First-principles data

* 3R-InSe, free-standing 2D crystal, 1L: PBE+D4 electron affinity 4.39 eV [experiment: InSe (layered, R3m): electron affinity = 4.45 eV (few layers)]
* GaAs, thin (110)-oriented layer, about 8 Å thick, with phosphorus in place of the outermost arsenic: revPBE electron affinity 3.78 eV
* BiNbTe4 (100) surface (space group Pmn21), 7.6 Å thick film: DFT-PBEsol electron affinity 4.53 eV
* fluorite-type SrCl2 (110) surface (space group Fm-3m), 7.3 Å thick film: HSE06@PBE electron affinity 1.37 eV